First-principles data

According to HISS, Tl2HfZrS4Cl2 (Pm) (remark: doubtful) has an orientationally averaged effective hole mass (harmonic average) of 0.634 m_0.
At the SevenNet-0 (machine-learned potential) level, orthorhombic C2 Ge2 Sn1 Ti3 (Pmm2, No. 25) (remark: doubtful: it relaxed to a cell whose proportions differ from the given one's by over 8%) shows a lowest Γ-point phonon frequency excluding acoustic modes (imaginary reported as negative) of -45.63 cm^-1.
At the r2SCAN+rVV10 level, orthorhombic Mo1 Nb1 (Imma, No. 74) shows an average volume per atom of 17 Å^3/atom.
According to DFT-HSE06, LaInSe3 (Pnma) has a calculated E_g^dir of 1.608 eV and an orientationally averaged effective hole mass (harmonic average) of 0.423 m_0.
At the DFT (LDA) level, tetragonal Ir1 O5 W1 (I4mm, No. 107) (remark: doubtful) shows an E_f of -1.5 eV per atom.
According to PBEsol+SOC, tetragonal Co5 Ni1 (P4/mmm, No. 123) has a net magnetization of 1.4 μB/atom.
At the DFT-PBEsol level, orthorhombic ordered Na2Se0.5S0.5 (Pmmn, No. 59) (superlattice, 2/2 stacking) shows a Se–neighbour distance averaged over the 8 closest atoms of 2.904 Å.
At the r2SCAN+D3(BJ) level, GaTe (R-3m) (-1.5% uniaxial strain along [11-20]) shows a lowest Γ-point phonon frequency excluding acoustic modes (imaginary reported as negative) of 48.39 cm^-1.
According to DFT-r2SCAN, Al2In2P2AsSb (P1) has an E_f of -0.4 eV per atom.
At the DFT-HSE06 level, trigonal Co3 Fe2 Sn1 (P-3m1, No. 164) (remark: without LO-TO splitting) shows a highest phonon wavenumber at q = 0 (without LO–TO splitting) of 282 cm^-1.
According to DFT-HSE06, hexagonal Ge1 Pd1 Ti1 (P6_3/mmc, No. 194) has a calculated bandgap energy of 0.0 eV.
According to DFT-r2SCAN, tetragonal Eu1 La1 Po2 (P4/mmm, No. 123) (+0.75% [001]/[100] shear strain) (remark: without LO-TO splitting) has a highest phonon wavenumber at q = 0 (without LO–TO splitting) of 123 cm^-1.
According to DFT-PBEsol, hexagonal Sr1 Zn2 (P6/mmm, No. 191) has a ρ(300 K) of 18 uOhm cm.
According to HSE06+BSE, rhombohedral KAsF6 (potassium hexafluoroarsenate(V)) (R-3, No. 148) (+1.5% [0001] uniaxial strain) has a binding energy E_b of the lowest-energy direct exciton of 3.636 eV, a first bright exciton energy E_X of 5.725 eV and a n(589 nm) with excitonic effects of 1.474.
According to r2SCAN+D3(BJ), triclinic B1 F4 H3 O1 (P-1, No. 2) has a b of 5.943 Å, a c-axis length of 6.200 Å, a mass density of 2.211 g/cm3, a mean nearest-neighbour (NN) spacing of 1.218 Å, a minimum distance from F to its nearest neighbors of 1.373 Å and a longest F bond length in the first coordination shell of 1.611 Å. In the lab, it shows a = 4.758, b = 6.047, c = 6.352 Å (on the paper's own axes).
According to DFT-HSE06, tetragonal Ag4 Au1 Ni1 (P4/mmm, No. 123) has a DOS within ~0.2 eV of E_F of 0.268 states/eV per atom, a G_H of 31.60 GPa, an aggregate Young's modulus Y (VRH) of 86.43 GPa, a C11 of 156.5 GPa, a C12 of 69.45 GPa and a C13 of 100.3 GPa.
At the DFT-r2SCAN level, monoclinic Ca2 O6 Pb1 Sn1 (P2_1/c, No. 14) shows a Ca–neighbour distance averaged over the 8 closest atoms of 2.553 Å.
At the DFT-r2SCAN level, hexagonal Ag1 Cu1 (P6_3/mmc, No. 194) shows a mass density of 8.636 g/cm3, a mean nearest-neighbour (NN) spacing of 2.495 Å, a length of lattice vector a of 3.985 Å, a c-axis length of 4.793 Å and a mean bond length between the Ag site and its 6 nearest neighbours of 2.594 Å. As measured, Ag1 Cu1 (amorphous) has a density of 9.75 g/cm³ (metallic glass).
According to DFT (LDA), monoclinic Cl4 Na1 O1 Ta1 (C2, No. 5) (-2.4% (100) biaxial strain, out-of-plane dimension fixed) has an E(ε) − E(0) of 16.05 meV per atom and a mean in-plane stress σ_∥ (positive = tensile) of -5.260 GPa.
According to r2SCAN+SOC, Cu2HgSnSe2Te2 (Fmm2) (-1% uniaxial strain along [010]) has a DOS within ~0.2 eV of E_F of 0.065 states/eV per atom.
According to rVV10, tetragonal ordered AuBr0.5I0.5 (P-42_1m, No. 113) (under 0.5 GPa pressure) (remark: without LO-TO splitting) has a highest phonon wavenumber at q = 0 (without LO–TO splitting) of 215 cm^-1.
At the PET-OMat-S+D3(BJ) (machine-learned potential) level, tetragonal Al3 As2 Sb1 (I-4m2, No. 119) (+2.25% (110) biaxial strain, out-of-plane dimension fixed) shows an E(ε) − E(0) of 10.93 meV per atom and a mean in-plane stress σ_∥ (positive = tensile) of 3.004 GPa.
At the r2SCANh level, Li2BaCaAs2 (P-3m1) shows a calculated E_g^dir of 1.752 eV.
At the DFT-HSE06 level, tetragonal Hg1 Na2 Se4 Si1 (I-42m, No. 121) shows a calculated bandgap energy of 2.3 eV.
According to DFT-HSE06, cubic Nb6 Ru1 Sn1 (Pm-3, No. 200) has an E_f of -0.3 eV per atom.
According to DFT-HSE06, orthorhombic Cd2 Mg1 S2 Se1 (Imm2, No. 44) has a calculated E_g^dir of 2.422 eV.
According to DFT-PBEsol, La5YAu4Zn2 (I4mm) has a DOS within ~0.4 eV of E_F of 0.886 states/eV per atom.
According to DFT-r2SCAN, tetragonal ordered MgSe0.25Te0.75 (I-42m, No. 121) (-0.8% biaxial strain parallel to (001)) has a static dielectric constant of 7.
At the MACE-MPA-0 (machine-learned potential) level, MgGeZn2S4 (Pmm2) shows a K_0 of 35 GPa.
At the DFT-r2SCAN level, tetragonal Rh1 Si2 V2 (P4/mbm, No. 127) (with the lattice vectors of Ti2RhSi2) shows a DOS within ~0.2 eV of E_F of 0.598 states/eV per atom, a spin polarization near the Fermi level of 31.23 % and a maximum atom-resolved spin moment of 1.417 μB.
At the PET-MAD-S 1.6 (machine-learned potential) level, rhombohedral Cd5 Mg2 S1 Te6 (R3m, No. 160) (+1.2% biaxial strain parallel to (0001)) shows an average volume per atom of 34 Å^3/atom.
According to DFT-r2SCAN, rhombohedral C1 Ge4 Si5 (R3m, No. 160) (-1% [0001] uniaxial strain) (remark: without LO-TO splitting) has a highest phonon wavenumber at q = 0 (without LO–TO splitting) of 755 cm^-1.